{"compound": "stannite-type copper cobalt tin selenide", "method": "r2SCAN", "remark": "may be too low, without LO-TO splitting", "max. phonon frequency [cm-1]": 253}
{"compound": "NP-LaPtSn", "method": "r2SCAN", "max. phonon frequency [cm-1]": 176, "phonon band center [cm-1]": 100, "Debye temperature from the first moment of the phonon density of states [K]": 192, "largest phonon DOS gap [cm-1]": 10, "ZPVE [meV atom⁻¹]": 18.6, "heat capacity per unit mass at constant volume and 298 K [kJ/(kg K)]": 0.162}
{"compound": "zirconium ruthenium phosphide", "space_group": "Pnma", "observed": "Debye temperature 454 K (calorimetric, low-temperature specific heat)", "method": "r2SCAN", "max. phonon frequency [cm-1]": 396, "phonon band center [cm-1]": 218, "Debye temperature from the first moment of the phonon density of states [K]": 417, "largest phonon DOS gap [cm-1]": 67, "ZPVE [meV atom⁻¹]": 40.5, "heat capacity per unit mass at constant volume and 298 K [kJ/(kg K)]": 0.302}
{"compound": "SrRh2As2", "space_group": "I4/mmm", "method": "r2SCAN", "max. phonon frequency [cm-1]": 257, "phonon band center [cm-1]": 148, "Debye temperature from the first moment of the phonon density of states [K]": 284, "largest phonon DOS gap [cm-1]": 50, "ZPVE [meV atom⁻¹]": 27.6, "heat capacity per unit mass at constant volume and 298 K [kJ/(kg K)]": 0.268}
{"compound": "half-Heusler TiNiGe", "method": "r2SCAN", "max. phonon frequency [cm-1]": 328, "frequency of the uppermost LO branch as q → 0 [cm-1]": 328, "phonon band center [cm-1]": 224, "Debye temperature from the first moment of the phonon density of states [K]": 430, "largest phonon DOS gap [cm-1]": 0, "ZPVE [meV atom⁻¹]": 41.7}
{"compound": "YSiTe₃", "space_group": "P-31m", "method": "r2SCAN+rVV10", "max. phonon frequency [cm-1]": 507, "phonon band center [cm-1]": 152, "Debye temperature from the first moment of the phonon density of states [K]": 292, "largest phonon DOS gap [cm-1]": 140, "ZPVE [meV atom⁻¹]": 28.3, "heat capacity per unit mass at constant volume and 298 K [kJ/(kg K)]": 0.234}
{"compound": "kotoite-type cadmium orthoborate", "method": "r2SCAN", "max. phonon frequency [cm-1]": 1353, "frequency of the uppermost LO branch as q → 0 [cm-1]": 1353, "phonon band center [cm-1]": 450, "Debye temperature from the first moment of the phonon density of states [K]": 863, "largest phonon DOS gap [cm-1]": 227, "ZPVE [meV atom⁻¹]": 83.7}
{"compound": "SiPN3", "space_group": "P21", "method": "r2SCAN", "max. phonon frequency [cm-1]": 1484, "frequency of the uppermost LO branch as q → 0 [cm-1]": 1484, "phonon band center [cm-1]": 633, "Debye temperature from the first moment of the phonon density of states [K]": 1215, "largest phonon DOS gap [cm-1]": 206, "ZPVE [meV atom⁻¹]": 117.8}
{"compound": "CoSeO₄·H₂O", "space_group": "C2/c", "method": "r2SCAN+U", "max. phonon frequency [cm-1]": 3405, "frequency of the uppermost LO branch as q → 0 [cm-1]": 3404, "phonon band center [cm-1]": 688, "Debye temperature from the first moment of the phonon density of states [K]": 1319, "largest phonon DOS gap [cm-1]": 1686, "ZPVE [meV atom⁻¹]": 127.9}
{"compound": "Sr₂AgF₈", "space_group": "Immm", "method": "r2SCAN", "max. phonon frequency [cm-1]": 609, "frequency of the uppermost LO branch as q → 0 [cm-1]": 601, "phonon band center [cm-1]": 234, "Debye temperature from the first moment of the phonon density of states [K]": 450, "largest phonon DOS gap [cm-1]": 75, "ZPVE [meV atom⁻¹]": 43.6}
{"compound": "LuCrO₄", "space_group": "I4₁22", "method": "r2SCAN+U", "max. phonon frequency [cm-1]": 947, "phonon band center [cm-1]": 372, "Debye temperature from the first moment of the phonon density of states [K]": 713, "largest phonon DOS gap [cm-1]": 293, "ZPVE [meV atom⁻¹]": 69.2, "heat capacity per unit mass at constant volume and 298 K [kJ/(kg K)]": 0.387}
{"compound": "Ge₃SiO₈", "space_group": "P3₂21", "method": "r2SCAN", "max. phonon frequency [cm-1]": 1090, "frequency of the uppermost LO branch as q → 0 [cm-1]": 1090, "phonon band center [cm-1]": 463, "Debye temperature from the first moment of the phonon density of states [K]": 888, "largest phonon DOS gap [cm-1]": 159, "ZPVE [meV atom⁻¹]": 86.1}
{"compound": "ZnBeTe₂", "space_group": "Pmn2₁", "method": "r2SCAN+rVV10", "max. phonon frequency [cm-1]": 473, "frequency of the uppermost LO branch as q → 0 [cm-1]": 465, "phonon band center [cm-1]": 200, "Debye temperature from the first moment of the phonon density of states [K]": 383, "largest phonon DOS gap [cm-1]": 167, "ZPVE [meV atom⁻¹]": 37.1}
{"compound": "K₂FeP₂O₇", "space_group": "P-42₁m", "method": "r2SCAN+U", "max. phonon frequency [cm-1]": 1233, "frequency of the uppermost LO branch as q → 0 [cm-1]": 1231, "phonon band center [cm-1]": 433, "Debye temperature from the first moment of the phonon density of states [K]": 831, "largest phonon DOS gap [cm-1]": 194, "ZPVE [meV atom⁻¹]": 80.6}
{"compound": "BaSrAs₂", "space_group": "P-62m", "method": "r2SCAN+rVV10", "max. phonon frequency [cm-1]": 265, "phonon band center [cm-1]": 113, "Debye temperature from the first moment of the phonon density of states [K]": 217, "largest phonon DOS gap [cm-1]": 73, "ZPVE [meV atom⁻¹]": 21.1, "heat capacity per unit mass at constant volume and 298 K [kJ/(kg K)]": 0.259}
{"compound": "HgAl₂S₄", "space_group": "Fd-3m", "method": "r2SCAN", "max. phonon frequency [cm-1]": 454, "frequency of the uppermost LO branch as q → 0 [cm-1]": 453, "phonon band center [cm-1]": 240, "Debye temperature from the first moment of the phonon density of states [K]": 461, "largest phonon DOS gap [cm-1]": 0, "ZPVE [meV atom⁻¹]": 44.7}